DFT results

r²SCAN+rVV10 gives mohite (Cu2SnS3) an average volume per atom of 19.7 Å³ per atom. Experimentally, it has a volume of 20.06 Å³/atom (293 K, diffraction).
r2SCAN gives the Ca2Cu2Si(021) surface (C2/c) a surface energy per unit area of 0.87 J/m2.
r2SCAN predicts that NaAlSi2O6 jadeite has a B_0 of 139 GPa. In experiments on NaAlSi2O6 (C2/c), the bulk modulus is 136 GPa (jadeite, isothermal, K'=3.4).
r²SCAN+rVV10 gives Cu3TaTe4 (P-43m) an average volume per atom of 25.7 Å³ per atom.